DFT results

crystal, symmetry, functional, remark, formation energy [eV per atom], expt.
stage-1 LiC6, -, MACE-MPA-0 (machine-learned potential), -, -0.1, -
α-quartz GeO2, P3221, PBE+D3(BJ), doubtful: it includes the strain energy of another functional's geometry, -1.6, "formation enthalpy = -550 kJ/mol, or -1.9 eV/atom (298 K, thermochemical tables)"
Cd4Hg4Te3SSe4, R3m, PET-OMAD-S (machine-learned potential), -, -0.3, -
Pd4 Pt2 Si3, "Amm2, No. 38", GGA-PBEsol, -, -0.8, -
Mo1 S9 W2, "Cmmm, No. 65", GGA-PBEsol, -, -0.1, -
Li5 Mg1, "P-6m2, No. 187", GGA-PBEsol, -, 0.0, -
Ca2 Mg1 Pd1 Zn1, "Imm2, No. 44", PET-MAD-S 1.6 (machine-learned potential), -, -0.5, -
Zr2Ti2NbN5, Immm, GGA-PBE, doubtful: it includes the strain energy of another functional's geometry, -1.6, -
Bi5 Sb3 Se3 Te3, "Cm, No. 8", LDA, -, -0.1, -
Mo1 Se1 Te1, "Cm, No. 8", LDA, doubtful: it includes the strain energy of another functional's geometry, -0.5, -
C4 N1 Nb4, "Cm, No. 8", GGA-PBE, -, -0.3, -
Cd8 Hg1 S2 Se10 Zn3, "P1, No. 1", PET-OMat-S+D3(BJ) (machine-learned potential), -, -0.6, -
Al6 V1 Y1, "I4mm, No. 107", GGA-PBEsol, -, -0.3, -
Ta1 Te4, "P4/mcc, No. 124", SevenNet-0 (machine-learned potential), -, -0.3, -
Al1 In5 N6, "P31m, No. 157", MACE-MPA-0+D3(BJ) (machine-learned potential), -, -0.3, -
Ni2PAs, P-6m2, MS2, doubtful: it includes the strain energy of another functional's geometry, -0.3, -